DFT results

With r2SCAN meta-GGA, we obtain for substitutional calcium on the yttrium site in L12 YAl3 in Pm-3m, #221 (x_Ca = 25%) an a-axis length of 4.250 Å, an avg. dopant–NN distance (12 neighbors) of 3.011 Å and a per-atom volume change ΔV/V_0 of 0.585 %. With DFT (PBEsol), we obtain for a neutral missing aluminum atom (site 7 of 8) in Ti3MoAl8 in Imm2, #44 (24 atoms/cell) an average outward displacement of the defect's nearest neighbors of -0.005 Å and a maximum host-atom displacement of 0.173 Å. Calculations on CaCO3 in Pnma, #62 with PBE+D3(BJ) yield a calculated E_g of 4.82 eV. Calculations on PdPtS2 in Pmm2, #25 with PET-OMAD-S (machine-learned potential) (remark: without LO-TO splitting) yield a top zone-centre optical mode of 443 cm⁻¹. Calculations on TiMo6 in C2/m, #12 with DFT (PBEsol) yield a formation enthalpy of -0.09 eV/atom. Calculations on HfNb3O8 in Pmmm, #47 with DFT (PBEsol) yield a mass density of 6.822 g cm⁻³, a ⟨d_NN⟩ of 2.026 Å, an a-axis length of 3.004 Å, a b-axis lattice constant of 6.851 Å, a c of 6.922 Å and an average nearest-neighbor distance around Nb (CN = 6) of 2.050 Å. With PBE+D3(BJ), we obtain for Hf2ZrSe6 in P-3m1, #164 a calculated highest occupied to lowest unoccupied eigenvalue gap of 0.151 eV. With DFT-LDA, we obtain for a free-standing 2D crystal of BiSbS3 in Cm, #8 (2-layer) (remark: doubtful) a CBM depth below vacuum of 5.16 eV. Calculations on a free-standing 2D crystal of Pb4SO3 with DFT (PBE) yield a formation enthalpy of -0.76 eV/atom. With PBE+D3(BJ), we obtain for NbW2S6 in Cm an average spacing between neighboring layers of 5.891 Å. With LAK, we obtain for PbHfSi3O9 in P-6c2, #188 a CBM effective mass of 1.53 m_e. With DFT-LDA, we obtain for the (110) surface of 3C-SiC in F-43m (6.2 Å film, hydrogen-capped) an ionization energy of 5.30 eV. Calculations on the (110) surface of Fe2CoMn in P4/mmm (7.8 Å film) with DFT (PBE) yield a magnetic moment of 2.11 μ_B/atom. With DFT (PBEsol), we obtain for a (10-10)-oriented InN surface (6.1 Å thick film) a calculated minimum direct band gap of 0.599 eV. Measurements on bulk InN (P63mc) find a band gap of 0.7 eV (photoluminescence). With AM05, we obtain for a neutral niobium antisite on the tantalum site in ordered LiTa0.5Nb0.5O3 in R3, #146 (40-atom cell, chemical potentials of the pure elements) (remark: doubtful: it includes the strain energy of another functional's geometry) an E_form of 0.57 eV. Calculations on B33 ZrNi in Cmcm, #63 with DFT (PBE) yield a volume of 16.8 Å³/atom. In the lab, it shows a volume of 16.65 Å³/atom (diffraction). Calculations on a (11-20)-oriented ordered ZnS0.5Se0.5 surface in P3m1, #156 (7.9 Å thick film) with PBE+D3(BJ) yield a CBM depth below vacuum of 3.71 eV. With DFT (PBE), we obtain for a (001)-oriented TiO2-B surface (6.3 Å thick film) a CBM depth below vacuum of 4.37 eV. In experiments on TiO2 (phase not stated), the electron affinity is 4.2 eV (approximate, solar cell photoanode). With DFT (PBEsol), we obtain for a (100)-oriented RbGeCl3 surface in P21/m, #11 (10.9 Å thick film) a surface energy of 0.11 J/m². Calculations on a neutral cadmium antisite on the zinc site (site 2 of 3) in ordered Mg0.2Cd0.2Zn0.6Se in Imm2, #44 (30-atom cell, chemical potentials of the pure elements) with DFT (PBEsol) yield an E_form of 0.23 eV. Calculations on a neutral C interstitial in HfZn2Ge in P4/mmm (32-atom cell, from the pure elements) with DFT (PBEsol) (remark: doubtful) yield an E_form of 0.95 eV. With r2SCAN0, we obtain for Zn4Hg5S3Te6 in P1 (remark: doubtful: it includes the strain energy of another functional's geometry) a ΔH_mix relative to Hg3STe2 (P3m1) and Zn3STe2 (P3m1) of 12.51 meV atom⁻¹. With PBE+D3(BJ), we obtain for a sheet of Sn3GeSSe7 in Pm (2 layers) a hole effective mass (harmonic mean over directions) of 0.320 m_e. With SevenNet-l3i5 (machine-learned potential), we obtain for ordered In0.5Ga0.25Al0.25As in Cm, #8 a volume of 26.6 Å³/atom. Calculations on Nb2As3P in Cm with r2SCAN meta-GGA yield an a-axis length of 9.244 Å, a b-axis lattice constant of 3.381 Å, a c of 7.788 Å, a mass density of 6.889 g cm⁻³, a ⟨d_NN⟩ of 2.585 Å and a β (conventional cell) of 119.0 deg. With PW91, we obtain for ordered MgCdSn0.5Si0.5O4 in Imm2, #44 (remark: doubtful: it includes the strain energy of another functional's geometry) a formation enthalpy of -1.93 eV/atom. Calculations on a sheet of TiS2 in P-3m1 (3 layers) with optB88-vdW yield an energy of cleavage of 0.48 J/m². Calculations on a (110)-oriented zinc-blende CdSe surface (4.3 Å thick film) with PBE0@PBE yield an ionization energy of 6.65 eV. In experiments on CdSe (wurtzite, P63mc), the ionisation energy is 6.62 eV ((110) face, photothreshold). With PBE+D3(BJ), we obtain for HfSSe in P21/m, #11 a CBM effective mass of 0.65 m_e. Calculations on a (110)-oriented CaB6 surface in Pm-3m, #221 (11.7 Å thick film) with DFT-LDA (remark: doubtful: it includes the strain energy of another functional's geometry) yield a surface energy of 3.22 J/m². Calculations on Ta2Nb4C3N3 in P3m1, #156 with DFT (PBE) yield an a-axis length of 3.039 Å and a c of 16.46 Å. Calculations on a free-standing 2D crystal of 1T'-MoTe2 (2-layer) with LDA (VWN) yield a calculated E_g of 0.00 eV. Experimentally, MoTe2 (P21/m) has a band gap of 0.01 eV (film, 1 layer, Arrhenius fit of resistance near charge neutrality).